DFT results

We ran r²SCAN on Mg3InB5 (space group P-3m1) and found that its density is 3.77 g/cm³, its energy above competing phases is 25 meV/atom, its cohesive energy is 4.42 eV/atom and its states at Fermi level is 0.23 per eV per atom.

We ran a calculation of effective masses (r2SCAN on HSE06+D3's structure, without spin-orbit coupling) on tetragonal sodium lithium telluride (NaLiTe) (space group P4/nmm) and found that its density-of-states mass of the electrons is 0.47 mₑ, its density-of-states mass of the holes is 3.16 mₑ, its mean hole mass is 1.36 mₑ, its electrons' least distance to the next band, among the states near their edge is 0.00 eV, its electron mass in the lightest direction is 0.39 mₑ and its electron mass in the heaviest direction is 0.59 mₑ.

We ran r²SCAN on orthorhombic Cs4OCl2 (space group Cmmm) and found that its electronic permittivity by r2SCAN is 2.52.

We ran r²SCAN on rutile GeO2 and found that its formation energy is -1.82 eV/atom. Experiment gives it a formation enthalpy of -580.1 kJ/mol (298.15 K).

When tetragonal titanium tungsten carbide (TiW7C) (space group P4/mmm) is calculated with r²SCAN, the shear modulus is 142 GPa and the Young's modulus is 369 GPa.

When DyHg (space group Pm-3m) is calculated with r²SCAN, the formation energy is -0.59 eV/atom.

We ran r2SCAN+rVV10 on rhombohedral BiBO3 (space group R-3c) and found that its formation energy is -2.01 eV/atom.

When tetragonal dysprosium nickel boride (DyNiB4) (space group I4/mmm) is calculated with r²SCAN, the volume is 10.0 Å³/atom.

We ran r²SCAN on the (010) surface of CsVO3 (space group Pbcm) and found that its surface energy is 0.19 J/m2.

When orthorhombic Cs2HfWB2O9 (space group P2_12_12_1) is calculated with r²SCAN (remark: without LO-TO splitting), the highest zone-center phonon is 1459 cm-1.

We ran HSE on monoclinic CsGeCl3 (space group P2_1/c) and found that its theoretical least direct gap is 4.19 eV.

We ran HSE on hexagonal GaAlSi2As2 (space group P6_3mc) and found that its complexity factor of the electrons in HSE06 is 14.3, its electron mass in HSE06, in the lightest direction is 0.28 mₑ, its electron mass in HSE06, in the heaviest direction is 0.93 mₑ, its least vertical distance from the electrons' band to the next, near its edge, in HSE06 is 0.00 eV, its assured complexity factor of the electrons in HSE06 is 14.3 and its assured density-of-states mass of the electrons in HSE06 is 2.15 mₑ.

We ran r2SCAN+rVV10, with independent particles on tetragonal tin telluride (SnTe3) (space group P4/mmm) and found that its film's extinction coefficient k at 365 nm is 3.24 and its film's refractive index n at 365 nm is 0.69.

We ran G0W0@r2SCAN on tetragonal aluminum tin germanide (AlSn2Ge2) (space group I-4) (start: r²SCAN) and found that its lifetime of electrons at 2 eV by G0W0 is 25.8 fs, its inelastic mean free path of electrons at 2 eV by G0W0 is 14.0 nm, its lifetime of holes at 2 eV by G0W0 is 2.8 fs, its inelastic mean free path of holes at 2 eV by G0W0 is 1.3 nm and its inelastic mean free path of electrons at 5 eV by G0W0 is 1.5 nm.

When N2O (space group Pnma) is calculated with HSE06 with spin-orbit coupling, the valley splitting of the valence edge in HSE06 is 0.000 meV, the share of Rashba's pattern in the conduction edge's spins in HSE06 is 0.00 % and the share of Rashba's pattern in the valence edge's spins in HSE06 is 0.00 %.

We ran r²SCAN on rhombohedral KBa3Bi2In2O12 (space group R-3m) (remark: the magnetic order is undecided) and found that its largest atomic moment is 0.30 μB, its magnetisation is 0.04 T, its size of the spin polarisation at Fermi level is 91 % and its lead of parallel spins over the best other order is 0.0 meV per magnetic atom.

We ran r2SCAN+rVV10 on YIn11N12 (space group Cmc21) and found that its density is 6.72 g/cm³, its energy above competing phases is 26 meV/atom and its cohesive energy is 4.07 eV/atom.

We ran HSE on ZnBeS2 (space group I-42d) and found that its theoretical band gap is 4.14 eV.

We ran r²SCAN on orthorhombic Sc5As4Se (space group Immm) and found that its phonon-limited resistivity at 300 K along the best direction in r2SCAN, with any correction for spin-orbit coupling is 15.69 μΩ cm.

When cubic Ta-Ni-Al compound TaNiAl (space group F-43m) is calculated with r²SCAN, the magnetic moment is 0.00 μB/atom.

When Cu3BO3 (space group R-3c) is calculated with r²SCAN, the magnetic moment is 0.00 μB/atom.

We ran r²SCAN on hexagonal Ga2S3 and found that its bulk modulus is 38 GPa. In the lab, Ga2S3 (Cc) shows a bulk modulus of 47 GPa (powder, high-pressure X-ray diffraction).

We ran r²SCAN on a (112) slab of orthorhombic InGa2AlBi2Sb2 (space group Fmm2) and found that its surface energy is 0.46 J/m2.

We ran r²SCAN on TmMg7Pd8Sn8 (space group F-43m) and found that its contrast of the reflectance between polarisations at 633 nm is 0 points.

We ran r²SCAN on triclinic K3Na2AlGe2S8 (space group P1) and found that its shear modulus is 6 GPa and its Young's modulus is 16 GPa.

We ran r²SCAN on a (11-1) slab of monoclinic NdYO2(O2) (space group Cm) and found that its surface energy is 0.89 J/m2.

When tetragonal NaPb2Mn2V3O12 (space group I-42d) is calculated with r2SCAN+U, the density is 5.60 g/cm³ and the energy above competing phases is -19 meV/atom.

We ran r²SCAN on antiperovskite Li3HTe and found that its magnetic moment is 0.00 μB/atom.

When β-VO(PO4) (space group Pnma) is calculated with r2SCAN+U, the shear modulus is 38 GPa and the Young's modulus is 91 GPa.

We ran r2SCAN+U on Ag2Zn2Fe(PO4)3 (space group C2/c) (temperature: 300) (remark: without scattering by spins) and found that its lattice thermal conductivity in its best direction at 300 K by the Boltzmann equation in r2SCAN+U is 1.47 W/(m K), its mean lattice thermal conductivity with one isotope of each element at 300 K by the Boltzmann equation in r2SCAN+U is 1.23 W/(m K), its lattice thermal conductivity along a at 300 K by the Boltzmann equation in r2SCAN+U is 1.47 W/(m K), its lattice thermal conductivity along b at 300 K by the Boltzmann equation in r2SCAN+U is 0.85 W/(m K) and its lattice thermal conductivity along c at 300 K by the Boltzmann equation in r2SCAN+U is 1.37 W/(m K).

We ran PBEsol, with HSE06's band energies on TmAgTe2 (space group P-421m) (carriers: holes) and found that its hole mobility from full matrix elements, along the best axis is 110 cm²/(V s), its hole mobility in the basal plane, where the crystal is tetragonal, trigonal or hexagonal is 110 cm²/(V s), its hole mobility along c, where the crystal is tetragonal, trigonal or hexagonal is 110 cm²/(V s), its weighted hole mobility, the mobility times the density-of-states mass to the power 3/2 is 27 cm²/(V s), its momentum relaxation time of holes is 26 fs and its size of the Seebeck coefficient with 10¹⁸ holes per cm³, by that model is 370 μV/K.

When tetragonal tantalum tungsten osmium antimonide (Ta8WOsSb2) (space group P4mm) is calculated with r2SCAN+rVV10, the volume is 18.6 Å³/atom.